Simulation summary

Formula; Space group; Case; Method; Remark; Result; experiment
L10 FeNi; -; uniaxial strain ∥ [001]: -1.6%; DFT (PBE); -; volume 11.3 Å³/atom; unstrained FeNi (P4/mmm): volume = 11.49 Å³/atom (diffraction)
Cd2SeTe; P3m1, trigonal; +3% biaxial strain parallel to (0001); HSE06 hybrid DFT; -; computed band gap 1.06 eV; -
SnO2; P6222; -; DFT (PBE); without LO-TO splitting; highest zone-center phonon 857 cm-1; SnO2 (rutile (cassiterite), P42/mnm): highest zone-centre phonon = 773 cm⁻¹ (Raman)
SnTi2O6; C2; -; DFT (PBEsol); -; "lattice constant a 9.861 Å; lattice constant b 5.557 Å; lattice constant c 6.160 Å; density 3.054 g/cm³; mean distance to the nearest neighbour 1.819 Å; β of the conventional cell 90.64 °"; -
TiSiC2; P3m1; +0.5% uniaxial strain along [0001]; DFT (PBE); -; volume 11.9 Å³/atom; -
Ru3MnO8 (ruthenium manganese oxide); C2/m, monoclinic; +3% biaxial strain parallel to (001); DFT (PBEsol); -; magnetic moment 0.16 μB/atom; -
ZrFe6Ge6; P6/mmm; +1.5% shear strain between [1-100] and [11-20]; DFT (PBE); -; "density of states within about 0.4 eV of the Fermi level 0.859 states/eV per atom; spin polarisation near the Fermi level -20.41 %; largest spin moment on one atom 1.943 μB; energy relative to the unstrained cell 0.609 meV/atom; shear stress 0.961 GPa"; unstrained ZrFe6Ge6 (P6/mmm): ordered moment = 1.96 μB (for Fe, 2 K, powder neutron diffraction)
K3Cl2I; P-6m2, hexagonal; -; DFT (PBEsol); -; computed smallest direct gap 3.435 eV; -